r2SCAN predicts that the (10-11) facet of Fe3Ga2 in R-3m has a surface energy γ of 1.63 J m-2. r2SCAN+rVV10 predicts that Sb2S3 in Pmmn (no spin) has a volume of 26.1 Å³/atom. When Sb2S3 (Pnma) is measured, the volume is 24.37 Å³/atom (diffraction). r2SCAN+rVV10 predicts that In2GeTe4 in I4 has a volume of 33.4 Å³/atom. r2SCAN+rVV10 gives AgSbTe in P-1 a formation energy per atom of -0.02 eV/atom. r2SCAN+rVV10 predicts that Bi2CoTe5 in C2 (non-spin-polarized) has a volume of 30.8 Å³/atom. r2SCAN predicts that NiAs-type MnSb has a shear modulus of 35 GPa and a Young's modulus of 86 GPa. r2SCAN predicts that Ca3TeSe2 in P-3m1 has a crystallographic density D_x of 3.99 g/cm^3, an E_compound − E_competing phases of 18 meV/atom and a cohesive energy per atom of 4.44 eV/atom. r2SCAN predicts that MgAl2O4 in C2/m has a crystallographic density D_x of 2.72 g/cm^3, an E_compound − E_competing phases of 177 meV/atom and a cohesive energy per atom of 5.97 eV/atom. As measured, MgAl2O4 (Fd-3m) has a cohesive energy of 6.101 eV per atom. As measured, MgAl2O4 (spinel, Fd-3m) has a density of 3.578 g/cm³ (298 K).